DFT results

crystal; space group; case; experiment; theory; remark; high-frequency dielectric constant ε_∞
Li₂GeO₃; Cmc2₁; -; -; r2SCANh; -; 2.78
chalcopyrite-type ZnSiP₂; -; -; electronic permittivity = 9.26 (in the basal plane, 300 K, infrared reflectivity); BLYP; -; 10.5
B1 KI; -; -; electronic permittivity = 2.69 (NaCl type); RPBE; -; 2.60
rock-salt BaO; Fm3̄m; structure relaxed with r2SCAN+rVV10; electronic permittivity = 3.8 (rock-salt); DFT (r2SCAN); -; 3.89
NaCl-type SrO; -; -; electronic permittivity = 3.46; DFT-PBE; -; 3.79
CaGa₂O₄; Pna2₁; -; -; revPBE; -; 3.49
paraelectric SbSI; -; -; SbSI (phase not stated): electronic permittivity = 10 (along c, 295 K); revPBE; it relaxed far from the starting structure; 4.41
Sr₂CuO₂Cl₂; I4/mmm; at the r2SCAN+D4 geometry; electronic permittivity = 3.8 (quoted experimental value); hybrid DFT (HSE06); on the structure from r²SCAN+D4; 3.77
cubic Na₂MoO₄; -; -; -; DFT (r2SCAN); -; 2.81
LiGdF₄; I4₁/a; structure relaxed with r2SCAN+rVV10; -; hybrid DFT (HSE06); on the structure from r²SCAN+rVV10; 2.24
cubic BaZrO3; Pm-3m; -; electronic permittivity = 4; r2SCAN0; -; 4.04
CdO; Fm3̄m; -; electronic permittivity = 5.4; r2SCANh; -; 5.30
RbTiO(AsO₄); Pna2₁; -; -; revPBE; -; 3.69
zinc-blende ZnS; F-43m; -; electronic permittivity = 5.13; RPBE; -; 5.80
ZrTe₃O₈; Ia3̄; structure relaxed with r2SCAN+rVV10; -; DFT (r2SCAN); -; 4.51
rock-salt RbF; -; -; electronic permittivity = 1.9 (NaCl type, infrared reflectivity oscillator fit); r2SCAN+D3; -; 2.05
baghdadite (Ca₃ZrSi₂O₉); -; -; -; hybrid DFT (HSE06); -; 2.98
thenardite (Na2SO4); Fddd; on the r2SCAN structure; -; r2SCAN with independent particles and G0W0's gap; -; 2.14
BiSbTeSe₂; R3m; -; BiSbTeSe2 (alloy, R-3m): electronic permittivity = 35 (in the basal plane, infrared reflectance and interference fringes); revPBE; it relaxed far from the starting structure; 13.0
orthorhombic SnSe; Pnma; -; electronic permittivity = 18 (single crystal, along b, 295 K, far-infrared reflectance); revPBE+D3; -; 24.8
alpha-LiIO₃; -; -; electronic permittivity = 3.61 (in the basal plane, measured optical dielectric tensor); r2SCAN0; -; 3.13
dysprosium gallium garnet (Dy₃Ga₅O₁₂); -; at the r2SCAN+D4 geometry; -; DFT (r2SCAN); -; 3.85
cubic ScF₃; -; -; -; PBE0; -; 2.01
CdCl2-type NiI₂; R3̄m; -; -; DFT-PBE; -; 7.78
BaEu₂ZnO₅; Pnma; -; -; hybrid DFT (HSE06); -; 4.19
cristobalite-type BPO₄; I4̄; -; electronic permittivity = 2.7 (tetragonal I-4, single crystal, in the basal plane, 300 K, FTIR reflectivity); PBE0; -; 2.45
CaMgSi₂O₆ diopside; -; -; -; revPBE+D3; -; 3.01
ZnO; -; -; electronic permittivity = 3.7 (wurtzite, 298 K); RPBE; -; 5.13
Bi₄O₃(BO₃)₂; P2₁/c; -; -; revPBE; -; 5.18
GaAs; -; -; electronic permittivity = 10.89 (cubic); hybrid DFT (HSE06); -; 10.9
cubic SrCl₂; -; -; electronic permittivity = 2.86 (single crystal, 300 K, from classical oscillator fit to measured reflectivity, far-infrared reflectivity); r2SCANh; -; 2.70
PrAlO₃; R3̄c; -; -; r2SCAN+D3; -; 4.30